- CoGeTe₂ (C2/m): MACE-MPA-0 (machine-learned potential) (remark: without LO-TO splitting) ω_max(Γ) 169 cm⁻¹
- InBPSb (R3m): PBE+D3(BJ) (remark: without LO-TO splitting) ω_max(Γ) 690 cm⁻¹
- wurtzite InN (P63mc), -1% biaxial strain in the (10-10) plane: PET-OMat-S (machine-learned potential) (remark: without LO-TO splitting) ω_max(Γ) 548 cm⁻¹; vs experiment: InN (F-43m): highest zone-centre phonon 457 cm⁻¹ (film, Raman scattering)
- delta-WN (P-6m2): GGA-PBE (remark: without LO-TO splitting) ω_max(Γ) 454 cm⁻¹
- tetragonal tungsten silicide (I4/mmm), -0.8% (001) biaxial strain: MACE-MPA-0 (machine-learned potential) (remark: without LO-TO splitting) ω_max(Γ) 414 cm⁻¹; vs experiment: WSi2 (I4/mmm): highest zone-centre phonon 450 cm⁻¹ (film, Raman scattering)
- ordered Mg₁.₅Zn₀.₅SiO₄ (R3̄m): MACE-MPA-0 (machine-learned potential) (remark: without LO-TO splitting) ω_max(Γ) 774 cm⁻¹
- Ta₂VC₃ (P6̄): PET-OMat-S (machine-learned potential) (remark: without LO-TO splitting) ω_max(Γ) 762 cm⁻¹
- AgSrAs (P42/mmc): GGA-PBEsol (remark: without LO-TO splitting) ω_max(Γ) 307 cm⁻¹
- Cd₂ZnTe₃ (Imm2), -1% (010) biaxial strain: PET-MAD-S 1.6 (machine-learned potential) (remark: without LO-TO splitting) ω_max(Γ) 176 cm⁻¹
- Y2ScInN4 (R-3m): GGA-PBEsol (remark: without LO-TO splitting) ω_max(Γ) 578 cm⁻¹
- Li2MgPb (Fm-3m), on the lattice of Li2CdPb: LDA (remark: without LO-TO splitting) ω_max(Γ) 349 cm⁻¹
- WNb (Cmmm): LDA (remark: without LO-TO splitting) ω_max(Γ) 240 cm⁻¹
- YRh₃C (Pm3̄m), +3% strain along the [111] axis, no transverse cell relaxation: r2SCAN+D3(BJ) (remark: without LO-TO splitting) ω_max(Γ) 302 cm⁻¹
- Nb₃CrN₄ (C2/m): MACE-MPA-0 (machine-learned potential) (remark: not the ground state; without LO-TO splitting) ω_max(Γ) 486 cm⁻¹
- Sn2SSe, sheet: GGA-PBE (remark: without LO-TO splitting) ω_max(Γ) 262 cm⁻¹
- molybdenum(IV) telluride (MoTe₂), two-dimensional (2D) nanosheet: Stillinger-Weber (force field) (remark: without LO-TO splitting) ω_max(Γ) 331 cm⁻¹
- InBN₂ (R3̄m): GGA-PBEsol (remark: without LO-TO splitting) ω_max(Γ) 637 cm⁻¹
- Pb2F2ClBr (P4mm): GGA-PBE (remark: without LO-TO splitting) ω_max(Γ) 267 cm⁻¹
- zirconium(IV) selenide (ZrSe₂) (P4₂/nmc): LDA (remark: without LO-TO splitting) ω_max(Γ) 235 cm⁻¹
- ordered PtGe₀.₅Si₀.₅ (P2₁): PET-OMat-S (machine-learned potential) (remark: without LO-TO splitting) ω_max(Γ) 358 cm⁻¹
- ZrSnSe₄ (I4̄): MACE-MPA-0 (machine-learned potential) (remark: doubtful: it relaxed to a cell whose proportions differ from the given one's by over 8%; without LO-TO splitting) ω_max(Γ) 212 cm⁻¹
- alabandite (manganous sulfide), 12 GPa: LDA (remark: not the ground state; without LO-TO splitting) ω_max(Γ) 339 cm⁻¹; vs experiment: MnS (rock salt, Fm-3m) at ambient pressure: highest zone-centre phonon 185 cm⁻¹ (infrared reflectance)
- IrPt (R3̄m): MACE-MPA-0 (machine-learned potential) (remark: without LO-TO splitting) ω_max(Γ) 176 cm⁻¹
- La2Cl3I3 (Amm2), +1.5% uniaxial strain along [100]: PBE+D3(BJ) (remark: without LO-TO splitting) ω_max(Γ) 214 cm⁻¹
- Co₂NiIn (I4/mmm): PET-OMat-S (machine-learned potential) (remark: without LO-TO splitting) ω_max(Γ) 248 cm⁻¹
- ordered Hg₀.₅Zn₀.₅S₀.₅Se₀.₅ (R3m), (0001) plane strained biaxially by +3%, remaining dimensions unchanged: GGA-PBE (remark: without LO-TO splitting) ω_max(Γ) 238 cm⁻¹
- WNbS₂Te₂, two-dimensional (2D) nanosheet: PET-OMat-S (machine-learned potential) (remark: without LO-TO splitting) ω_max(Γ) 357 cm⁻¹
- Ga₃PAsSb (Imm2): r²SCAN (remark: without LO-TO splitting) ω_max(Γ) 339 cm⁻¹
- ordered In₀.₅Ga₀.₅Sb (P3m1): GGA-PBEsol (remark: without LO-TO splitting) ω_max(Γ) 205 cm⁻¹
- MgCu₂Se₂ (P4̄m2): GGA-PBE (remark: without LO-TO splitting) ω_max(Γ) 272 cm⁻¹
- rammelsbergite (NiAs2) (Pnnm), +3.6% uniaxial strain along [010]: GGA-PBEsol (remark: without LO-TO splitting) ω_max(Γ) 272 cm⁻¹
- Na₄AgInH₈ (Cmmm): PET-OMAD-S (machine-learned potential) (remark: without LO-TO splitting) ω_max(Γ) 1716 cm⁻¹